First-principles data

Nb8Rh [I4/mmm, #139]
functional: DFT-r2SCAN
lattice constant a: 9.753 Å
lattice constant c: 3.304 Å

K4Hf5O12 [P-3m1, #164]
functional: DFT-r2SCAN
lattice constant a: 5.786 Å
lattice constant c: 10.37 Å

scheelite-type barium tungstate, substitutional Ge impurity at the W site (GeW), on 1 of 4 sublattice sites
functional: DFT-r2SCAN
lattice constant a: 5.641 Å
lattice constant c: 12.68 Å
change in volume per atom: -0.313 %

Cd2Zn4S3Te3 [P3m1, #156]
functional: DFT-r2SCAN
lattice constant a: 4.172 Å
lattice constant c: 20.63 Å

chalcopyrite zinc tin phosphide
functional: DFT-r2SCAN
lattice constant a: 5.650 Å
lattice constant c: 11.33 Å
measured: a = 5.65, c = 11.3 Å

TaMoFe4 [F-43m, #216], substitutional Re impurity at the Mo site (ReMo), on 1 of 4 sublattice sites
functional: DFT-r2SCAN
lattice constant a: 6.815 Å
mean distance from the doped site to its 16 nearest neighbours: 2.848 Å
change in volume per atom: -0.315 %

GaAl3N4 [P21], Si substituting for Ga, 1 in 4
functional: DFT-r2SCAN
lattice constant a: 5.396 Å
lattice constant b: 5.053 Å
lattice constant c: 6.226 Å
mean distance from the doped site to its 4 nearest neighbours: 1.785 Å
change in volume per atom: -0.320 %

In5AlSb6 [P-4m2, #115]
functional: DFT-HSE06
lattice constant a: 4.609 Å
lattice constant c: 19.25 Å

La4Si3 [I-43d, #220]
functional: DFT-r2SCAN
lattice constant a: 9.347 Å

LaPdP [P6_3/mmc, #194], substitutional Ag impurity at the Pd site (AgPd), on 1 of 8 sublattice sites
functional: DFT-r2SCAN
lattice constant a: 4.274 Å
lattice constant c: 8.094 Å
mean distance from the doped site to its 3 nearest neighbours: 2.503 Å
change in volume per atom: 0.974 %

Ga5AlP6 [Pmm2, #25]
functional: DFT-r2SCAN
lattice constant a: 3.860 Å
lattice constant b: 11.58 Å
lattice constant c: 5.451 Å

LaRh3Ga2 [P6/mmm], Ca substituting for La, 1 in 6
functional: DFT-r2SCAN
lattice constant a: 5.636 Å
lattice constant c: 3.800 Å
mean distance from the doped site to its 20 nearest neighbours: 3.381 Å
change in volume per atom: -0.371 %